First-principles data

crystal & space group & case & measured & method & remark & result \\
\hline
monoclinic NbTe2 & C2/m & +4.5% biaxial strain in the (010) plane, other dimensions held & - & r2SCAN & - & density of states within about 0.2 eV of the Fermi level 0.461 states/eV per atom; energy relative to the unstrained cell 22.68 meV/atom; mean in-plane stress, positive in tension 2.659 GPa \\
PtCuO$_{4}$ & I4$_{1}$md & - & - & SCAN+rVV10 & - & net magnetic moment 0.11 μB/atom \\
TaV2Ni6Zn3 & Cmmm & - & - & LDA & - & computed band gap 0.00 eV \\
RbCoC$_{4}$O$_{4}$ & I-4 & - & - & BEEF-vdW & - & hole mass (harmonic mean over directions) 4.430 m_e \\
Ti4Mo3 & I4/mmm & - & - & PET-OMat-S (machine-learned potential) & - & elastic constant C11 234.8 GPa; elastic constant C12 103.4 GPa; elastic constant C13 104.4 GPa; elastic constant C33 170.9 GPa; elastic constant C44 -53.48 GPa \\
Ba$_{3}$Au$_{2}$Zn$_{2}$P$_{4}$ & P-3m1 & -3% equibiaxial strain in (0001) & - & HSE06 & - & density of states within about 0.4 eV of the Fermi level 0.145 states/eV per atom \\
Zr$_{3}$GeO$_{8}$ & I-42m & +1.6% strain along [001], no Poisson relaxation & - & HSE06 & - & computed smallest direct gap 5.980 eV; energy relative to the unstrained cell 2.588 meV/atom; uniaxial stress, positive in tension 5.098 GPa \\
Na3SeO4F & I4/mcm & - & - & PBEsol & doubtful & hole mass (harmonic mean over directions) 2.374 m_e \\
BaIr & Cmcm & - & - & PBEsol & doubtful & mean Fermi velocity 3.914 10⁵ m/s \\
β-lead dioxide & - & +1% equibiaxial strain in (001) & unstrained PbO2 (P42/mnm): volume 13.88 Å³/atom (diffraction) & WC & - & volume 14.3 Å³/atom \\
Hf2CTe & P63/mmc & - & - & rSCAN & - & density of states within about 0.2 eV of the Fermi level 0.198 states/eV per atom \\
Ba2AuO2F & R-3m & - & - & PBEsol & doubtful & hole mass (harmonic mean over directions) 3.707 m_e \\
MgHgSe$_{2}$ & C2/c & - & - & DSH & - & computed band gap 2.25 eV \\
In$_{8}$As$_{7}$Sb & R3 & uniaxial strain ε = +3% along [11-20] & - & HSE06 & - & computed band gap 0.31 eV \\
LuCu5 & P6/mmm & - & - & PET-OMat-S (machine-learned potential) & without LO-TO splitting & highest zone-center phonon frequency 286 cm-1 \\
Ga$_{6}$P$_{2}$BiSb$_{3}$ & P3m1 & - & - & r2SCAN & - & density 5.532 g/cm³; mean distance to the nearest neighbour 2.528 Å; lattice constant a 4.193 Å; lattice constant c 20.79 Å; mean distance from the Bi site to its 4 nearest neighbours 2.672 Å \\
CuAsO$_{4}$ & C2/m & - & - & rev-vdW-DF2 & - & volume 11.0 Å³/atom \\
YGaO$_{3}$ & Pm-3m & - & - & PBEsol & - & computed band gap 2.74 eV \\
Mg$_{2}$HgC$_{3}$N$_{6}$ & C2/m & - & - & r2SCAN & - & volume 11.9 Å³/atom \\
Co2V2Se3S3 & Pm & - & - & r2SCAN & - & formation energy -0.69 eV/atom \\
BaNpO3 & Pm-3m & - & - & PBEsol & doubtful & density of states within about 0.2 eV of the Fermi level 0.996 states/eV per atom; spin polarisation near the Fermi level 100 %; largest spin moment on one atom 2.478 μB \\
TiW$_{2}$Mo$_{4}$Al & R3m & uniaxial strain ε = -1% along [0001] & - & PET-OMat-S (machine-learned potential) & - & energy relative to the unstrained cell 1.191 meV/atom; uniaxial stress, positive in tension -2.468 GPa \\
PtCu$_{5}$Al$_{4}$ & P3m1 & -3.6% equibiaxial strain in (0001) & - & HSE06 & doubtful & density of states within about 0.2 eV of the Fermi level 0.308 states/eV per atom \\
Mn2Fe5Ni3 & P2/m & - & - & PBEsol+SOC & doubtful & density of states within about 0.2 eV of the Fermi level 0.984 states/eV per atom; largest spin moment on one atom 2.450 μB; largest orbital moment on one atom, in size 0.044 μB \\